MgVRu2 [P4/mmm]
functional: PET-OMat-S (machine-learned potential)
remark: without LO-TO splitting
highest phonon wavenumber at q = 0 (without LO–TO splitting): 320 1/cm

YTa3Al8 [R3m]
functional: MACE-MPA-0 (machine-learned potential)
formation energy from the elements: -0.25 eV per atom

GaGeP [P3m1]
functional: PBEsol
remark: without LO-TO splitting
highest phonon wavenumber at q = 0 (without LO–TO splitting): 369 1/cm

MgBeZn4Se2Te4 [Cm]
functional: PBEsol
conduction-band effective mass: 0.13 m_0

Li2CrOF5 [Cm]
functional: PBEsol
theoretical band gap: 1.25 eV

CuAu-ordered Ga0.5Al0.5As [P-4m2]
functional: r2SCAN
theoretical band gap: 1.46 eV

ordered Hf0.75Zr0.25O2 [I-42m]
functional: HSE06+BSE
binding energy of the lowest Q = 0 exciton: 0.431 eV
energy of the lowest optically active exciton: 5.774 eV
refractive index at 589 nm including excitonic effects: 2.247

Ba2CdIn [Fm-3m]
functional: SCAN+rVV10
formation energy from the elements: -0.50 eV per atom

chalcopyrite CuGaSe2 [I-42d]
functional: r2SCAN
formation energy from the elements: -0.58 eV per atom
experiment: formation enthalpy = -0.8203 eV/atom

KHSe [R3m]
functional: PBEsol
static ε_r: 6.2

Zr3Mo3N4 [R32]
functional: PBEsol
remark: without LO-TO splitting
highest phonon wavenumber at q = 0 (without LO–TO splitting): 623 1/cm

HgZn3S2Se2 [Pm]
functional: HSE06
theoretical minimum direct band gap: 1.819 eV

ordered Sc0.6In0.4N [C2/m]
functional: r2SCAN
wavenumber of the lowest-lying optical phonon at the Brillouin zone centre (negative if imaginary): 117.3 1/cm
isotropic average of the lattice thermal conductivity tensor at 300 K: 11.48 W/m-K
Tr(κ_L)/3 at 300 K with zero isotopic mass variance: 11.49 W/m-K

CdHfF6 [Fm-3m], at a pressure of 16 GPa
functional: PBEsol
average volume per atom: 16.2 Å^3/atom

BeCuGe2As4 [I-42m]
functional: PET-OMat-S (machine-learned potential)
wavenumber of the lowest-lying optical phonon at the Brillouin zone centre (negative if imaginary): 76.39 1/cm

ReMoSSe3 [P3m1]
functional: rVV10
theoretical band gap: 0.00 eV

PtN2O2 [R-3m], +4.5% biaxial strain in (0001), no Poisson relaxation
functional: BEEF-vdW
strain energy per atom: 36.09 meV/atom
half-trace of the in-plane stress tensor (compression negative): 8.137 GPa

MgTe [R-3m], -2% uniaxial strain parallel to [11-20]
functional: rev-vdW-DF2
theoretical minimum direct band gap: 2.045 eV
experiment: unstrained MgTe (F-43m): band gap = 3.6 eV

YInSc2Al2N6 [Cm]
functional: HSE06
theoretical band gap: 2.20 eV

Ba3As2P [P-62m]
functional: HSE06
theoretical minimum direct band gap: 1.181 eV

LuNbN2 [P63/mmc]
functional: PBEsol
remark: without LO-TO splitting
highest phonon wavenumber at q = 0 (without LO–TO splitting): 663 1/cm

ScYN2 [P4/nmm]
functional: rSCAN
remark: doubtful: it includes the strain energy of another functional's geometry
formation energy from the elements: -2.06 eV per atom

ordered Sc0.8Al0.2N [I4/m]
functional: r2SCAN
average volume per atom: 10.9 Å^3/atom

YCu5As [P4/mmm]
functional: HSE06
theoretical band gap: 0.00 eV

Zr3N2 [R3m]
functional: HSE06
remark: doubtful: it includes the strain energy of another functional's geometry
formation energy from the elements: -1.45 eV per atom

Sn3TeSe5 [R3]
functional: HSE06
theoretical band gap: 0.94 eV

Zr4AgGa [I422]
functional: PBEsol
formation energy from the elements: -0.25 eV per atom

MoP2 [C2/m], (001) plane strained biaxially by -1.5%
functional: PBEsol
average volume per atom: 14.0 Å^3/atom

hcp Co, +1.5% shear deformation between [1-100] and [0001]
functional: PBEsol
wavenumber of the lowest-lying optical phonon at the Brillouin zone centre (negative if imaginary): 161.8 1/cm

LaY2InN [P4/mmm]
functional: PBEsol
formation energy from the elements: -1.03 eV per atom

ScNb2Mg [P4/mmm]
functional: PBEsol
mean Fermi velocity ⟨v_F⟩: 2.683 10⁵ m/s
single-crystal elastic constant C11: 111.2 GPa
single-crystal elastic constant C12: 113.6 GPa
single-crystal elastic constant C13: 91.59 GPa
single-crystal elastic constant C33: 130.2 GPa
single-crystal elastic constant C44: 64.78 GPa

GaGe2SbSe5 [P3m1]
functional: optPBE-vdW
average volume per atom: 25.6 Å^3/atom